Computed values

| Formula | Space group | Case | Method | Calculated band-gap energy [eV] | experimental value |
|---|---|---|---|---|---|
| 1T-SnSe2 | - | +1.5% (0001) biaxial strain | HSE12s | 1.2 | unstrained SnSe2 (P-3m1): band gap = 1.31 eV (indirect absorption edge at 5-300 K) |
| tetragonal Al5RhTi | P4/mmm, No. 123 | - | HISS | 0.0 | - |